Simulation summary

wurtzite beryllium telluride in P6_3mc (+1.5% biaxial strain in the (11-20) plane, other dimensions held) was studied in GFN1-xTB (tight binding), where its strain energy per atom equals 6.486 meV per atom and its average in-plane stress (tensile positive) equals 3.127 GPa.
B4AlP3As2 in R3m was studied in PET-MAD-S 1.6 (machine-learned potential), where its cell volume per atom equals 14 Å³ per atom.
indium sesquioxide (In2O3) in P6_3/mmc (at 2 GPa) was studied in SevenNet-l3i5 (machine-learned potential) (remark: without LO-TO splitting), where its highest-frequency Γ mode without LO–TO splitting equals 578 cm^-1. When In2O3 (Ia-3) is measured, the highest zone-centre phonon is 636 cm⁻¹ (at 10 K, by Raman spectroscopy, on a single crystal).
Within hybrid DFT (HSE06), AlB4N5 in I-4m2 is found to have a calculated energy gap of 4.7 eV.
CuBiO2 in P6_3/mmc (on the lattice of YCuO2) was studied in DFT (r2SCAN), where its calculated energy gap equals 0.5 eV.
Within SG4, GaAl4N2P3 in I-4m2 is found to have a C44 of 73.03 GPa, a ν_VRH of 0.293, a Vickers hardness predicted by an empirical model of 8.407 GPa, a longitudinal acoustic velocity (polycrystalline average) of 7.724 km/s, a polycrystalline shear wave velocity of 4.177 km/s and a θD from the mean sound velocity of 556.2 K.
ordered Ba0.5Sr0.5Si2 in F-43m was studied in DFT (r2SCAN), where its cell volume per atom equals 25 Å³ per atom.
Within DFT (r2SCAN), Sn2CdCuSb4 in I-4 is found to have an average DOS within approximately ±0.2 eV of the Fermi level of 0.388 states/eV per atom.
Ba2NiLi in R3m was studied in AM05 (remark: doubtful: it includes the strain energy of another functional's geometry), where its E_f equals 0.1 eV/atom.
AlNaRb2F6 in P-3m1 was studied in DFT (PBEsol), where its Voigt–Reuss–Hill shear modulus equals 10.47 GPa, its VRH-averaged elastic modulus E equals 25.59 GPa, its C11 equals 33.83 GPa, its C12 equals 10.28 GPa and its C13 equals -0.85 GPa.
Within hybrid DFT (HSE06), Pt2Hf in I4/mmm is found to have a bulk modulus K of 205 GPa.
W2Nb2CN3 in Pmm2 was studied in DFT (PBEsol), where its θD from the mean sound velocity equals 643.9 K.
Within EAM (force field), NiCuAg8 in Cmmm (+3% biaxial strain in the (001) plane, other dimensions held) is found to have a lowest zone-center optical phonon frequency (negative if imaginary) of 48.50 cm^-1.
Within DFT (PBEsol), RhIr3Sr2 in R-3m (remark: without LO-TO splitting) is found to have a highest-frequency Γ mode without LO–TO splitting of 206 cm^-1.
In3TlFr2Cl6 in Amm2 was studied in optB88-vdW (remark: doubtful: it includes the strain energy of another functional's geometry), where its formation energy referenced to the I4/mmm phases of FrTl2Cl3 and FrIn2Cl3 equals -1.876 meV per atom.
AlYN2 in P3m1 (+3% uniaxial strain along [1-100], other dimensions held) was studied in GW (G₀W₀@r²SCAN), where its calculated smallest direct gap equals 3.296 eV.